MACE-MPA-0 (machine-learned potential) run on SnSiO₄ [C2] finished: formation energy per atom = -2.21 eV/atom
GGA-PBE run on AlCuCoTi (110) surface [P4mm], 9.9 Å thick film finished: DOS near EF (about ±0.2 eV) = 0.770 states/eV per atom
LAK run on HfZrMo2Si2 [Pmc21], neutral O interstitial, 24-atom cell finished: DOS near EF (about ±0.4 eV) = 0.396 states/eV per atom
r2SCAN+rVV10 run on Sn2Ge2Te3Se, sheet (remark: doubtful) finished: electron affinity (EA) = 3.54 eV
HSE run on NbN, (10-10) film, about 8 Å thick (remark: doubtful: this k-mesh is coarse for a metal) finished: WF = 3.54 eV
GGA-PBE run on ZrHfN₂ (110) surface [P4/mmm], 9.1 Å thick film finished: WF = 2.14 eV
rev-vdW-DF2 run on CdZnSe2 [P3m1], (11-20) surface, 8.3 Å film finished: ionization potential (IP) = 5.98 eV
r²SCAN run on SnMg₂SiN₄ [I4̄], neutral point defect Mg_Si, 32 atoms per supercell finished: total spin moment ms of the cell = 2 Bohr magnetons, maximum spin magnetic moment on a single atom = 0.269 Bohr magnetons
r²SCAN run on BiCoZr [F4̄3m] finished: calculated minimum direct band gap = 1.883 eV
PBE0@PBE run on ZnCdTe₂ [R3m] finished: calculated band gap Eg = 2.25 eV
r²SCAN run on Ge₂CSi₃N₈ [Pm] finished: crystal density = 4.070 g/cc, mean distance to the closest neighbouring atom = 1.667 Å, cell length a = 7.548 Å, b-axis length = 2.909 Å, cell parameter along the c axis = 7.566 Å, β (conventional cell) = 119.7 degrees
SevenNet-0 (machine-learned potential) run on Al₂Li₂Si₃GeO₁₂ [P1] finished: speed of sound (shear waves, polycrystal) = 4.404 km s⁻¹, elastic Debye temperature θD = 670.8 K
HSE06@PBE run on PbSe, (001) film, about 9 Å thick, with Sn for the outermost Pb finished: ionization potential (IP) = 4.44 eV
r²SCAN run on ditantalum pentoxide (010) surface [Pmmn], 6.5 Å thick film finished: surface energy per unit area = 0.83 J/m^2
HSEsol run on trigonal tellurium [P3₁21] finished: calculated minimum direct band gap = 0.540 eV; vs experimental value: band gap 0.34 eV (hexagonal)
PET-MAD-S 1.6 (machine-learned potential) run on MoTiCN [P3m1], point defect F_C (site 2 of 2), sublattice concentration 1/8 finished: substitutional energy = -2.69 eV
GGA-PBEsol run on hafnium zirconate (100) surface [Cmmm], 13.7 Å thick film finished: surface energy per unit area = 1.03 J/m^2
PET-MAD-S 1.6 (machine-learned potential) run on Sn₂GaAg₉ [P3̄m1] finished: Hill-averaged shear modulus GH = 14.87 GPa, Hill-averaged Young's modulus = 41.77 GPa, maximum phonon frequency at Γ (simulation cell) = 149.7 1/cm, excess enthalpy over a mechanical mixture of Pm3̄m Ag₃Ga and Pm3̄m Ag₃Sn = 7.201 meV/atom, Hill-averaged Poisson ratio = 0.404, polycrystalline longitudinal elastic wave velocity vl = 3.099 km s⁻¹
PW91 run on MgCuO2 [I41/amd] (remark: doubtful: it includes the strain energy of another functional's geometry) finished: formation energy per atom = -1.56 eV/atom
r2SCAN+rVV10 run on 3R-molybdenum(IV) selenide, ultrathin sheet, 4 layers thick finished: calculated band gap Eg = 1.08 eV; vs experimental value: MoSe2 (3-layer polytype, R3m): optical gap 1.4 eV (nanostructure, 2 layers, 4 K, photoluminescence)
GGA-PBEsol run on GaAlIn₂O₆ [Cm] finished: crystal density = 5.789 g/cc, mean distance to the closest neighbouring atom = 1.873 Å, cell length a = 12.93 Å, b-axis length = 3.202 Å, cell parameter along the c axis = 5.972 Å, β (conventional cell) = 101.4 degrees
LAK run on ScSbSeTe2 [R3m] finished: electron effective mass m* = 0.36 mₑ
GGA-PBEsol run on strontium monoselenide [I4/mmm], neutral point defect Hᵢ, biaxially strained by +3% in the (001) plane, cell of 32 atoms finished: total spin moment ms of the cell = 1 Bohr magnetons, maximum spin magnetic moment on a single atom = 0.133 Bohr magnetons
RPBE+D3(BJ) run on Hg₂SeTe (112̄0) surface [P3m1], 8.8 Å thick film (remark: doubtful: it includes the strain energy of another functional's geometry) finished: surface energy per unit area = 0.39 J/m^2
GGA-PBEsol run on orthorhombic LaScO3 [Pnma], neutral Sc vacancy, 40-atom cell, from the pure elements finished: formation energy = 13.66 eV
HSE06@PBE run on rutile HfO2 [P42/mnm], (100) surface, 12.0 Å film finished: calculated minimum direct band gap = 5.994 eV; vs experimental value: bulk HfO2 (monoclinic, P21/c): smallest direct gap 5.61 eV (powder, 300 K, diffuse reflectance)
GGA-PBEsol run on Co₂MoB₄ (001) surface [Immm], 6.2 Å thick film finished: calculated band gap Eg = 0.00 eV
GGA-PBEsol run on Th2Al [I4/mcm] finished: DOS near EF (about ±0.2 eV) = 0.998 states/eV per atom
PET-OMAD-S (machine-learned potential) run on Zr3RhCu2 [Cmmm] finished: cell volume per atom = 16.9 Å^3/atom
DFT-LDA run on Rb₂ClI [P4/mmm] finished: calculated maximum gap around the Fermi energy = 3.180 eV, calculated HOMO-LUMO gap = 3.180 eV
PBE+D3 run on Ga₄Se₃S [P3m1], point defect Si_Ga (site 3 of 4), sublattice concentration 1/16 (remark: doubtful) finished: total spin moment ms of the cell = 0.005 Bohr magnetons, maximum spin magnetic moment on a single atom = 0.000 Bohr magnetons
PBE+D3 run on magnesium metasilicate ilmenite, neutral point defect Si_Mg, 40 atoms per supercell finished: calculated maximum gap around the Fermi energy = 3.534 eV, calculated HOMO-LUMO gap = 2.953 eV; vs experimental value: undoped MgSiO3 (enstatite, Pbca): band gap 8.8 eV (300 K, normal-incidence specular reflectance)